Computed values

crystal, symmetry, case, measured, method, remark, highest-frequency Γ mode without LO–TO splitting [cm⁻¹]
HfCaH6, C2/m, -, -, PET-MAD-S 1.6 (machine-learned potential), without LO-TO splitting, 1383
2H-WSe2, -, +2% (0001) biaxial strain, unstrained WSe2 (P63/mmc): highest zone-centre phonon = 310 cm⁻¹ (resonant Raman scattering), LDA, without LO-TO splitting, 305
In2Hg3Pt3, Pm, -, -, PET-OMat-S (machine-learned potential), without LO-TO splitting, 184
cubic perovskite MoBaO3, Pm-3m, "+3% (110) biaxial strain, out-of-plane dimension fixed", -, PBEsol, without LO-TO splitting, 492